{"compound": "Li₃Cd", "space_group": "Fm3̄m", "method": "SCAN", "atomic volume [Å^3/atom]": 18.0}
{"compound": "cubic tungstic oxide", "system": "[110] axis strained uniaxially by -3%", "method": "PET-OMAD-S (machine-learned potential)", "atomic volume [Å^3/atom]": 13.6, "measured": "unstrained WO3 (P21/c): volume = 13.22 Å³/atom (diffraction)"}
{"compound": "LiPd", "space_group": "P-6m2", "method": "GGA-PBE", "DOS within ~0.2 eV of EF [states/eV per atom]": 0.321, "average electron speed at the Fermi level [10⁵ m/s]": 7.502}
{"compound": "PdNi3Si4", "space_group": "Pm", "system": "+1.2% uniaxial strain along [001]", "method": "r²SCAN", "atomic volume [Å^3/atom]": 12.7}
{"compound": "ordered Hf₀.₅Ti₀.₅O₂", "space_group": "C2/m", "system": "biaxially strained by +1% in the (010) plane", "method": "GGA-PBE", "distance from O to its farthest first-shell neighbor [Å]": 2.150, "strain perpendicular to the (010) plane [%]": -0.815}
{"compound": "Li2GaAlO4", "space_group": "Pc", "method": "GGA-PBEsol", "formation energy from the elements [eV atom⁻¹]": -2.45}
{"compound": "Mo₄HgPb", "space_group": "C2/m", "method": "GGA-PBEsol", "shortest Hg–X distance (X in the first shell) [Å]": 2.908, "distance from Hg to its farthest first-shell neighbor [Å]": 3.317}
{"compound": "thiospinel iron thioindate", "system": "[001] axis strained uniaxially by +3.6%", "method": "GGA-PBEsol", "mass density [g cm⁻³]": 4.696, "average nearest-neighbor distance ⟨dNN⟩ [Å]": 2.383, "shortest Fe–X distance (X in the first shell) [Å]": 2.294, "distance from Fe to its farthest first-shell neighbor [Å]": 2.294, "mean strain normal to the load axis [%]": -1.210, "measured": "unstrained FeIn2S4 (indite (thiospinel), Fd-3m): density = 4.588 g/cm³ (calculated from X-ray cell)"}
{"compound": "TlNaSn2I6", "space_group": "P4/mmm", "method": "r²SCAN", "remark": "doubtful: it includes the strain energy of another functional's geometry", "formation energy from the elements [eV atom⁻¹]": -0.73}
{"compound": "AgHgAsS₃", "space_group": "Cc", "method": "mBJ", "directionally averaged hole effective mass (harmonic mean) [m_e]": 1.345}
{"compound": "CoZnO₃", "space_group": "R3̄", "system": "[0001] axis strained uniaxially by -1%", "method": "GGA-PBEsol", "maximum atom-resolved spin moment [μ_B]": 0.656, "E_strained − E_unstrained [meV/atom]": 0.680, "longitudinal stress in uniaxial tension (+) or compression (−) [GPa]": -1.731}
{"compound": "Co3Al4", "space_group": "C2/m", "method": "GGA-PBE", "DOS within ~0.2 eV of EF [states/eV per atom]": 0.893}
{"compound": "Ti₃CN₂", "space_group": "P3̄m1", "system": "biaxially strained by +0.5% in the (112̄0) plane", "method": "GFN1-xTB (tight binding)", "atomic volume [Å^3/atom]": 9.5}
{"compound": "Li₂SrHfGe₂", "space_group": "P6̄2m", "method": "PET-MAD-S 1.6+D3(BJ) (machine-learned potential)", "bulk modulus B0 [GPa]": 57}
{"compound": "Ba₄Zr₃SnO₁₂", "space_group": "P4/mmm", "method": "PBE0@PBE", "computed lowest direct bandgap [eV]": 5.455}
{"compound": "Sr₂Ca₂As₂O", "space_group": "Cmm2", "system": "+2% biaxial (100) strain at constant perpendicular cell length", "method": "rev-vdW-DF2", "directionally averaged hole effective mass (harmonic mean) [m_e]": 0.330}
{"compound": "ordered Al₀.₂₅Ga₀.₇₅P", "space_group": "P4̄3m", "system": "biaxially strained by +3% in the (001) plane", "method": "GFN1-xTB (tight binding)", "remark": "without LO-TO splitting", "highest phonon wavenumber at q = 0 (without LO–TO splitting) [cm^-1]": 342}
{"compound": "PbCdS₂", "space_group": "R3m", "method": "PET-OMat-S (machine-learned potential)", "formation energy from the elements [eV atom⁻¹]": -0.48}
{"compound": "ordered Ga₀.₂₅Al₀.₇₅Sb", "space_group": "Pmm2", "method": "rSCAN", "DOS within ~0.2 eV of EF [states/eV per atom]": 0.513}
{"compound": "ordered Hf₀.₅Zr₀.₅O₂", "space_group": "Pc", "system": "at 4 gigapascals", "method": "GGA-PBE", "electron effective mass [m_e]": 1.44}
{"compound": "CdHgZr2S6", "space_group": "R32", "system": "-0.8% biaxial strain in the (0001) plane", "method": "GGA-PBEsol", "strain perpendicular to the (0001) plane [%]": 1.095}
{"compound": "ScAgOSe", "space_group": "I4₁md", "method": "MACE-MPA-0+D3(BJ) (machine-learned potential)", "atomic volume [Å^3/atom]": 17.2}
{"compound": "LiAgS", "space_group": "F4̄3m", "method": "GGA-PBE", "directionally averaged hole effective mass (harmonic mean) [m_e]": 0.296}
{"compound": "LaNiSnH2", "space_group": "P63/mmc", "system": "-3% uniaxial strain along [0001]", "method": "GGA-PBE", "DOS within ~0.2 eV of EF [states/eV per atom]": 0.364, "E_strained − E_unstrained [meV/atom]": 3.814, "longitudinal stress in uniaxial tension (+) or compression (−) [GPa]": -2.961}
{"compound": "VTaO₄", "space_group": "I4̄m2", "system": "AFM, alternating (001) planes", "method": "r²SCAN", "net magnetic moment μ [μB per atom]": 0.00}
{"compound": "ScGaMgO₄", "space_group": "R3m", "system": "biaxially strained by +1.5% in the (101̄0) plane", "method": "GGA-PBE", "atomic volume [Å^3/atom]": 11.8}
{"compound": "MgW", "space_group": "Cmmm", "system": "+1.5% biaxial strain in the (001) plane, other dimensions held", "method": "GGA-PBEsol", "computed band gap [eV]": 0.00}
{"compound": "GeHfO₄", "space_group": "P4̄2₁m", "method": "GGA-PBEsol", "formation energy from the elements [eV atom⁻¹]": -2.63}
{"compound": "iron(II) chloride (FeCl₂)", "system": "2D sheet, lattice fixed to that of MgCl₂", "method": "GGA-PBEsol", "computed band gap [eV]": 0.00}
{"compound": "GeC4Si3", "space_group": "P3m1", "system": "at 20 GPa", "method": "RPBE+D3(BJ)", "computed lowest direct bandgap [eV]": 2.832}
{"compound": "HfZrTi₂O₈", "space_group": "Cm", "system": "[010] axis strained uniaxially by -3%", "method": "r²SCAN", "atomic volume [Å^3/atom]": 13.1}
{"compound": "Mn₂Ta₂O₇", "space_group": "Fd3̄m", "system": "biaxially strained by -0.8% in the (001) plane", "method": "GGA-PBE", "remark": "not the ground state", "computed band gap [eV]": 1.30}